First-principles data

## pseudo-hollandite Cr5TlS8, neutral missing Cr atom (v_{Cr}) (site 3 of 3), supercell size: 28 atoms
r2SCAN+rVV10 results
remark: not the ground state
calculated largest spacing between adjacent energy levels near the Fermi level: 0.536 eV
calculated gap between the highest occupied and lowest unoccupied levels: 0.000 eV

## Zn3S2Se in P21, Al at the Zn position (Al_{Zn}) (site 2 of 3), sublattice concentration 1/12
LDA results
calculated largest spacing between adjacent energy levels near the Fermi level: 1.647 eV
calculated gap between the highest occupied and lowest unoccupied levels: 0.000 eV

## triclinic CaGe2O5, C at the O position (C_{O}) (site 4 of 5), 10% C doping
vdW-DF2 results
calculated largest spacing between adjacent energy levels near the Fermi level: 1.405 eV
calculated gap between the highest occupied and lowest unoccupied levels: 1.405 eV

## LaCu3S3 (lanthanum copper sulfide) in R-3, Sc at the La position (Sc_{La}), sublattice concentration 1/4
N12 results
calculated largest spacing between adjacent energy levels near the Fermi level: 1.340 eV
calculated gap between the highest occupied and lowest unoccupied levels: 1.340 eV

## Cd5S3Te2 in Cm
r2SCAN results
calculated largest spacing between adjacent energy levels near the Fermi level: 0.693 eV
calculated gap between the highest occupied and lowest unoccupied levels: 0.693 eV
observed: CdS0.6Te0.4 (alloy): optical gap 1.54 eV (film, direct allowed transition, Tauc plot)

## CdSiN2 in I-42d, Sb at the Si position (Sb_{Si}), sublattice concentration 1/8
LDA results
calculated largest spacing between adjacent energy levels near the Fermi level: 1.345 eV
calculated gap between the highest occupied and lowest unoccupied levels: 0.000 eV

## Ga3InSe3S in R3m, neutral Ga antisite on the Se site (Ga_{Se}) (site 1 of 3), supercell size: 32 atoms
TPSSh results
calculated largest spacing between adjacent energy levels near the Fermi level: 0.204 eV
calculated gap between the highest occupied and lowest unoccupied levels: 0.000 eV

## Ga2AlSb3 (gallium aluminum antimonide) in Pmm2
PBEsol results
calculated largest spacing between adjacent energy levels near the Fermi level: 0.375 eV
calculated gap between the highest occupied and lowest unoccupied levels: 0.375 eV

## Tl2Pb2Se3 (thallium lead selenide) in P-1, Bi at the Pb position (Bi_{Pb}), sublattice concentration 1/8
HSE06 results
calculated largest spacing between adjacent energy levels near the Fermi level: 0.374 eV
calculated gap between the highest occupied and lowest unoccupied levels: 0.000 eV

## two-layer pseudowollastonite (monocalcium silicate), In at the Si position (In_{Si}) (site 1 of 2), sublattice concentration 1/6
PBEsol results
calculated largest spacing between adjacent energy levels near the Fermi level: 3.600 eV
calculated gap between the highest occupied and lowest unoccupied levels: 0.000 eV

## BaP3 in C2/m, Sb substituting for P (3-fold site), 1 in 24
DD-r2SCANH results
calculated largest spacing between adjacent energy levels near the Fermi level: 1.297 eV
calculated gap between the highest occupied and lowest unoccupied levels: 1.297 eV

## AgCrTiS4 in P2/m, neutral Cr-on-Ti antisite, 28-atom cell
N12-SX results
remark: doubtful: the moment doesn't fit the electron count, so bands are partly filled on this k-mesh
calculated largest spacing between adjacent energy levels near the Fermi level: 0.760 eV
calculated gap between the highest occupied and lowest unoccupied levels: 0.000 eV
total spin moment ms of the cell: 14.73 μB
highest spin magnetic moment among all atomic sites: 2.779 μB

## lanthanum orthoniobate in I41/a, Al at the Nb position (Al_{Nb}), sublattice concentration 1/8
N12 results
calculated largest spacing between adjacent energy levels near the Fermi level: 3.446 eV
calculated gap between the highest occupied and lowest unoccupied levels: 0.000 eV
observed: LaNbO4 (C2/c): optical gap 4.35 eV (from a fit that allows for excitons, at an unstated temperature, by diffuse reflectance, on a powder)

## Na3TeF in R-3m
r2SCAN results
calculated largest spacing between adjacent energy levels near the Fermi level: 3.089 eV
calculated gap between the highest occupied and lowest unoccupied levels: 3.089 eV

## Cd2HgZn2Te5 (cadmium mercury zinc telluride) in Cm, In at the Cd position (In_{Cd}) (site 1 of 2), sublattice concentration 1/6
r2SCAN results
calculated largest spacing between adjacent energy levels near the Fermi level: 0.496 eV
calculated gap between the highest occupied and lowest unoccupied levels: 0.000 eV

## Ga3SiCN3 in Pm
DSH results
calculated largest spacing between adjacent energy levels near the Fermi level: 4.293 eV
calculated gap between the highest occupied and lowest unoccupied levels: 4.293 eV

## BaCdOSe in P63mc
RS-DDH results
calculated largest spacing between adjacent energy levels near the Fermi level: 2.981 eV
calculated gap between the highest occupied and lowest unoccupied levels: 2.981 eV

## Hf2Zr2TiS10 in Cm, neutral Ti-on-Zr antisite (site 2 of 2), 30-atom cell
OFR2 results
calculated largest spacing between adjacent energy levels near the Fermi level: 0.611 eV
calculated gap between the highest occupied and lowest unoccupied levels: 0.611 eV

## La2ScAlO6 in R3, neutral O interstitial, 30-atom cell
vdW-DF-C09 results
calculated largest spacing between adjacent energy levels near the Fermi level: 3.759 eV
calculated gap between the highest occupied and lowest unoccupied levels: 3.759 eV

## Sr2FeAs2O6 in C2/m
HSE06 results
remark: doubtful
calculated largest spacing between adjacent energy levels near the Fermi level: 2.962 eV

## Zn4As2Se in Cmcm, Sb at the Zn position (Sb_{Zn}) (4-fold site), sublattice concentration 1/16
HSE06 results
calculated largest spacing between adjacent energy levels near the Fermi level: 0.414 eV
calculated gap between the highest occupied and lowest unoccupied levels: 0.414 eV
total spin moment ms of the cell: 1 μB
highest spin magnetic moment among all atomic sites: 0.416 μB

## In2GaSe2S in P3m1, neutral Se vacancy (site 3 of 4), 36-atom cell
HSE06+D3(BJ) results
calculated largest spacing between adjacent energy levels near the Fermi level: 1.175 eV
calculated gap between the highest occupied and lowest unoccupied levels: 1.175 eV

## zinc-blende GaAs in F-43m
DSH results
calculated largest spacing between adjacent energy levels near the Fermi level: 1.590 eV
calculated gap between the highest occupied and lowest unoccupied levels: 1.590 eV
observed: band gap 1.4 eV (300 K)

## Ca4IrO6 (calcium iridium oxide) in R-3c
vdW-DF-C09 results
calculated largest spacing between adjacent energy levels near the Fermi level: 2.486 eV
calculated gap between the highest occupied and lowest unoccupied levels: 0.000 eV